Simulation summary

- NbRuIrCo (Pmmm), +1.6% biaxial strain in the (001) plane: MACE-MPA-0 (machine-learned potential) volume per atom 14.3 Å3/atom
- Ti2WIn (P4/mmm), +3% uniaxial strain along [110]: optB86b-vdW volume per atom 17.5 Å3/atom
- ZnIn2HfO6 (R3): rMS-RPBEl volume per atom 12.5 Å3/atom
- TaMoSSe3 (P3m1): rVV10 volume per atom 21.4 Å3/atom
- 2H-ZnSe: r2SCAN volume per atom 22.7 Å3/atom [experiment: volume = 22.39 Å³/atom (diffraction)]
- Pt5SiP (P4/mmm): HSE06 volume per atom 14.8 Å3/atom
- LiYAuGa (F-43m): PBEsol volume per atom 17.8 Å3/atom
- NaAlTe2 (C2): PBEsol volume per atom 45.3 Å3/atom
- ZnPtPd2 (P4/mmm): r2SCAN volume per atom 14.6 Å3/atom
- TiNb2Mn3 (P4/mmm), +0.5% uniaxial strain along [100]: r2SCAN volume per atom 13.9 Å3/atom
- YMn2GeSi (I4mm): HSE06 (remark: doubtful) volume per atom 18.4 Å3/atom
- Sc2SbTe (P-6m2): PBEsol volume per atom 24.9 Å3/atom
- Co3Ga2Ge (Cmmm): MACE-MPA-0 (machine-learned potential) volume per atom 11.9 Å3/atom
- CdAl2 (Fm-3m): LDA volume per atom 20.2 Å3/atom
- CsNaS2 (Imm2): PBEsol volume per atom 35.4 Å3/atom
- Al3In2NAs4 (Imm2): HSE06 volume per atom 21.8 Å3/atom
- α-SrSiO3 (C2/c), +0.8% biaxial strain in the (100) plane: PET-OMAD-S (machine-learned potential) volume per atom 14.9 Å3/atom [experiment: unstrained SrSiO3 (C2/c): volume = 14.92 Å³/atom (293 K, diffraction)]
- CsAcS2 (P63/mmc): SevenNet-l3i5+D3(BJ) (machine-learned potential) volume per atom 33.3 Å3/atom
- HfTiAl6 (P4/mmm): r2SCAN volume per atom 16.1 Å3/atom
- Sr2Au3Ge (R-3m), +0.75% biaxial strain in the (0001) plane: MACE-MPA-0 (machine-learned potential) volume per atom 23.6 Å3/atom
- CSi3 (Cm): r2SCAN volume per atom 14.5 Å3/atom
- Cs3KH4O4 (P1): r2SCAN volume per atom 17.6 Å3/atom
- Cd2SSe (I41/amd), -0.75% biaxial strain in the (001) plane: CHGNet 0.3.0 (machine-learned potential) volume per atom 22.4 Å3/atom
- Cu2CrO2 (P-3m1): r2SCAN (remark: not the ground state) volume per atom 11.1 Å3/atom